Simulation summary

crystal, symmetry, functional, result, experiment
Cd(SCN)2, "P21/c, no. 14", DFT (r2SCAN), computed minimum direct band gap 3.23 eV, -
AgBaTeF, P4/nmm, hybrid DFT (HSE06), computed minimum direct band gap 2.44 eV, -
CsI, Fm-3m, hybrid DFT (HSE06), computed minimum direct band gap 4.89 eV, "CsI (CsCl type, Pm-3m): band gap 6.1 eV (mostly low-temperature values)"
LiScSe2, "P4/mmm, no. 123", DFT (r2SCAN), computed minimum direct band gap 0.15 eV, -
KBiZr2O6, "R3, no. 146", hybrid DFT (HSE06), computed minimum direct band gap 4.83 eV, -
Ba3ZrO5, "Amm2, no. 38", hybrid DFT (HSE06), computed minimum direct band gap 4.23 eV, -
iodide sodalite (Na4Al3Si3O12I), -, hybrid DFT (HSE06), computed minimum direct band gap 5.47 eV; computed band-gap energy (incl. SOC) 5.18 eV, -
ferroelectric LiNbO3, -, hybrid DFT (HSE06), computed minimum direct band gap 5.11 eV, smallest direct gap 4.12 eV (optical absorption)